First-principles data

When LaAg<sub>2</sub>Cd<sub>8</sub>In in I4<sub>1</sub>/amd is calculated with r2SCAN, the calculated band gap is 0.00 eV. We ran r2SCAN0 on CoAlO<sub>3</sub> in R3c and found that its formation energy is -2.43 eV/atom. We ran HSE06 on Al<sub>6</sub>TeO<sub>12</sub> in R-3 and found that its calculated band gap is 5.52 eV. We ran r2SCAN on a Mo<sub>4</sub>Cr<sub>4</sub>Mn<sub>4</sub>Si<sub>23</sub>(401) slab in C2 (no spin) and found that its work function is 4.52 eV. When Co<sub>2</sub>BeSi in Fm-3m is calculated with r2SCAN, the largest atomic moment is 0.40 μB, the magnetisation is 0.00 T, the size of the spin polarisation at Fermi level is 0.00 % and the lead of parallel spins over the best other order is -11 meV per magnetic atom. We ran r2SCAN on BiTe in R-3m and found that its formation energy is -0.18 eV/atom. In experiments on BiTe (P-3m1), the formation enthalpy is -34 kJ/mol (298 K, EMF of concentration cells). When SrLa2Cu2O6 in I4/mmm is calculated with r2SCAN, the magnetic moment is 0.00 μB/atom. We ran r2SCAN+U+rVV10 on the (110) face of CuNO<sub>3</sub> (copper(I) nitrate) in Cc (remark: may be polar) and found that its surface energy is 0.37 J/m2. We ran LDA on OsRh15Ge8 in Pm and found that its bulk modulus is 254 GPa. When K<sub>4</sub>BeP<sub>2</sub> in R-3m is calculated with r2SCAN, the shear modulus is 9 GPa and the Young's modulus is 23 GPa. When Sr<sub>2</sub>CuSIF<sub>2</sub> in P4/nmm is calculated with HSE06, the calculated least direct gap is 3.02 eV and the calculated band gap with spin-orbit coupling is 3.00 eV. We ran r2SCAN+rVV10 on an In<sub>3</sub>AsSe<sub>3</sub>(121) slab in Pmn2<sub>1</sub> (remark: perhaps lowered by a distortion) and found that its surface energy is 0.59 J/m2.